When unstrained Si3N4 (P31c) is measured, the optical gap is 5.6 eV (powder, diffuse reflectance edge). We ran DFT-r2SCAN on alpha-Si₃N₄ in P31c (+2% biaxial strain in the (0001) plane) and found that its computed smallest direct gap is 4.916 eV.

When Ge₅SSe₂Te₂ in Cm (-1.5% biaxial strain in the (001) plane) is calculated with DFT-PBEsol, the longest distance from Ge to its first shell of neighbours is 3.036 Å and the strain normal to the (001) plane is 1.252 %.

When InGaAl₂O₆ in Cm (+3% biaxial strain in the (100) plane) is calculated with MACE-MPA-0 (machine-learned potential), the energy relative to the unstrained cell is 15.43 meV/atom and the mean in-plane stress, positive in tension is 7.067 GPa.

When Ti₃MoAl₈ in Imm2 (-1% uniaxial strain along [100]) is calculated with DFT-r2SCAN, the density of states within about 0.4 eV of the Fermi level is 0.507 states/eV per atom.